Within phonons alone in r²SCAN, at 300 K, CoZn2Al6 in I4/mmm (spin-orbit: if heavy) is found to have a r2SCAN electron-phonon resistivity at room temperature, SOC-corrected where applicable of 9.74 μΩ-cm and an electron mean free path λ at room temperature (r2SCAN, with any SOC correction) of 12.3 nm. monoclinic Cu₄Co₃AlO₈ in P2/m was studied in r²SCAN+U, where its shear modulus μ equals 77 GPa and its Young's modulus equals 204 GPa. Within r2SCAN meta-GGA, the (211) cubic NbMo surface in Pm-3m is found to have a γ_surf of 3.01 J m-2. tetragonal Zr₃Nb₁₁N in P4/mmm was studied in r2SCAN meta-GGA, where its heat of formation equals -0.24 eV atom⁻¹. Within r2SCAN meta-GGA, the (0001) surface of Ti2Be2C3 in P-3m1 is found to have an E_vac − EF of 3.69 eV. Within r²SCAN+U, WSi2O6 in C2/c (remark: without scattering by spins) is found to have a κL along a at room temperature (BTE, r2SCAN+U) of 5.33 W/m·K, a lattice contribution to the thermal conductivity along b at room temperature (Peierls–Boltzmann equation, r2SCAN with a Hubbard U correction) of 4.12 W/m·K, a c-axis lattice thermal conductivity at room temperature from the Boltzmann transport equation with r2SCAN+U of 7.79 W/m·K, a lattice thermal conductivity along the most conductive direction at room temperature (BTE, r2SCAN+U) of 7.79 W/m·K and an average lattice thermal conductivity of the isotopically pure crystal at room temperature (BTE, r2SCAN+U) of 5.66 W/m·K. Within r²SCAN+rVV10, tetragonal Li₂HgSiSe₄ in P-42m is found to have a theoretical band gap Eg of 1.49 eV. Within r2SCAN meta-GGA, orthorhombic TiNbO₄ in P2₁2₁2 is found to have a heat of formation of -3.02 eV atom⁻¹. rhombohedral AlSi₂P in R3m was studied in HSE06 hybrid DFT, where its theoretical band gap Eg equals 1.40 eV. the (11-20) rhombohedral Ga₅Al₇O₁₆ surface in R3m was studied in r2SCAN meta-GGA, where its γ_surf equals 1.55 J m-2. Within r2SCAN meta-GGA, tetragonal Pt₂Ga in I4/mmm is found to have a cell volume per atom of 14.8 Å³/atom. As measured, Pt2Ga (Pmma) has a volume of 14.74 Å³/atom (diffraction). orthorhombic Cs₆GaSb₅ in Pmmn (temperature: 300) was studied in Boltzmann equation in PET-MAD, on a structure that the potential relaxed and DFT didn't, where its coherence (tunnelling) conductivity normalised to total κL at room temperature (BTE, MLIP force constants) equals 15.03 %, its 4-phonon scattering normalised by total scattering for heat-transporting modes at room temperature (phonon Boltzmann equation, MLFF) equals 11.4 %, its phonon mean free path at 50% cumulative lattice thermal conductivity at room temperature (BTE, machine-learning potential) equals 13.4 nm, its BTE-calculated a-axis lattice thermal conductivity κL at room temperature using a machine learning potential (MLP) equals 0.69 W/m·K, its phononic thermal conductivity κph parallel to the crystallographic b axis at room temperature from the BTE with a machine learning potential (MLP) equals 0.22 W/m·K and its κL along c at room temperature (MLIP-BTE) equals 0.23 W/m·K. Within r²SCAN+rVV10, tetragonal Y₂RhIrTe₂ in I-42d is found to have an incompressibility of 114 GPa. Within r2SCAN meta-GGA, trigonal Mg₂Zr₇N₉ in P-3m1 is found to have an electron-phonon resistivity at 300 K of 46.4 μΩ-cm. orthorhombic La₂Pd₁₁Ga₃Th₄O₁₀ in Cmcm was studied in r2SCAN meta-GGA, where its cell volume per atom equals 15.7 Å³/atom. Within DD-r²SCANH with spin-orbit coupling, orthorhombic InGaSe₂S in Cmc2₁ is found to have a theoretical band gap Eg of 2.08 eV.